Experiment gives TiCu (P4/mmm) a volume of 14.08 Å³/atom (diffraction). We ran DFT-PBEsol on TiCu intermetallic [R-3m, #166] and found that its volume per atom is 13.8 Å³/atom.
In the lab, unstrained NbNi3 (Pmmn) shows a volume of 12.44 Å³/atom (diffraction). When NbNi3 intermetallic [Pmmn, #59] (under biaxial strain of +2.4% in the (010) plane) is calculated with PET-MAD-S 1.6 (machine-learned potential), the volume per atom is 12.4 Å³/atom.
We ran DFT-PBE on tantalum iron phosphide (Ta5Fe4P4) [I4/m, #87] and found that its volume per atom is 13.2 Å³/atom.
In the lab, SrFCl (P4/nmm) shows a volume of 19.74 Å³/atom (diffraction). We ran DFT-PBE on matlockite-type SrFCl [P4/nmm] and found that its volume per atom is 20.1 Å³/atom.
When HfZrI8 [P2] is calculated with PET-MAD-S 1.6+D3(BJ) (machine-learned potential), the volume per atom is 40.1 Å³/atom.
When CaMgAsI [Pmm2, #25] (under biaxial strain of +1.5% in the (001) plane) is calculated with PBE+D3, the volume per atom is 36.1 Å³/atom.
When In2GaP2As [P3m1] is calculated with PBE+D3(BJ), the volume per atom is 24.9 Å³/atom.
When Sm2MnSbO7 [Imma] is calculated with PBE+U, the volume per atom is 13.1 Å³/atom.
In experiments on unstrained V3Si (Pm-3n), the volume is 13.30 Å³/atom (diffraction). We ran DFT-PBEsol on A15 trivanadium silicide (under biaxial strain of +1% in the (001) plane) and found that its volume per atom is 12.7 Å³/atom.
When AlBAs2 [Cm, #8] is calculated with DFT (LDA), the volume per atom is 18.6 Å³/atom.
We ran PET-MAD-S 1.6 (machine-learned potential) on titanium tantalum vanadium silicide (TiTaVSi6) [P2, #3] and found that its volume per atom is 13.5 Å³/atom.
When VGaP [P-62m] is calculated with DFT-PBEsol, the volume per atom is 13.5 Å³/atom.
In the lab, unstrained Si (Fd-3m) shows a volume of 20.02 Å³/atom (298 K, diffraction). We ran DFT-r2SCAN on Si [C2/m] (+3.6% uniaxial strain along [100]) and found that its volume per atom is 21.5 Å³/atom.
When Nb6AsP5 [Imm2, #44] (under uniaxial strain of +2.4% in the [010] direction) is calculated with MACE-MPA-0 (machine-learned potential), the volume per atom is 16.0 Å³/atom.
When lithium tin nitride (Li2SnN2) [P-3m1, #164] is calculated with PBE+D3, the volume per atom is 10.4 Å³/atom.
We ran DFT-PBEsol on divanadium nitride (V2N) [P42/mnm, #136] and found that its volume per atom is 10.5 Å³/atom.